* rhombohedral Li4AgI in #166: r²SCAN+rVV10 calculated band gap 0.00 eV
* orthorhombic RbAcHf2O6 in #31: r2SCAN volume 14.2 Å³ per atom
* tetragonal Pd5SbAs in #123: r²SCAN, from the optical spectrum plasma energy of the free electrons 4.74 eV
* NaZnAl3As4 in P63mc: r2SCAN calculated band gap 1.69 eV
* tetragonal Hg5As2I4 in #82, carriers: electrons: PBEsol, with HSE06's band energies electron mobility from full matrix elements, along the best axis 280 cm²/(V s), electron mobility in the basal plane, where the crystal is tetragonal, trigonal or hexagonal 280 cm²/(V s), electron mobility along c, where the crystal is tetragonal, trigonal or hexagonal 250 cm²/(V s), weighted electron mobility, the mobility times the density-of-states mass to the power 3/2 15 cm²/(V s), momentum relaxation time of electrons 24 fs, size of the Seebeck coefficient with 10¹⁸ electrons per cm³, by that model 270 μV/K
* orthorhombic Be2SnF6 in #65: r²SCAN+rVV10 net moment 0.00 μB per atom
* rhombohedral LaCuAl4Ge2 in #166: phonons alone in PBEsol, at 300 K mean free path of electrons at 300 K 16.4 nm
* monoclinic Ca2InS2Br3 in #12: r²SCAN+rVV10, averaged at 300 K mean hole mass 1.26 mₑ
* CaZrF6 in P42/mcm: PBE0 net moment 0.00 μB per atom
* monoclinic LiCuO2 in #12: r²SCAN, of the electrons alone refractive index 2.550, birefringence 1.362
* tetragonal Ti2NbW3O7 in #99: r2SCAN root-mean-square Fermi velocity 3.45 10⁵ m/s
* cubic La3Cu3Sb4 in #220: a learned potential, at 300 K with vibrations, on a structure that the potential relaxed and DFT didn't volume at 300 K with vibrations by a learned potential 23.70 Å³ per atom
* trigonal ScMgSbTe in #156: a learned potential, which relaxed it where DFT didn't volume, as a learned potential alone relaxes it 25.65 Å³ per atom, formation energy, as a learned potential alone relaxes it -1.003 eV per atom, energy above rivals, as a learned potential alone relaxes it 64 meV per atom
* tetragonal cuprous chloride (CuCl) in #141: r2SCAN volume 21.4 Å³ per atom [measured: CuCl (P63mc): volume = 21.25 Å³/atom (diffraction)]
* rhombohedral TlYTe2 in #166, temperature: 600, bands: hse06, doping: 20: Boltzmann transport with scattering in proportion to the density of states (r²SCAN's bands fitted to HSE06's, with spin-orbit coupling) Seebeck coefficient with 10²⁰ electrons per cm³ at 600 K, with scattering in proportion to the density of states -261 μV/K, Seebeck coefficient with 10²⁰ holes per cm³ at 600 K, with scattering in proportion to the density of states 22 μV/K
* orthorhombic CaNiAl4 in #63: r2SCAN resistivity at 300 K 12.8 μΩ cm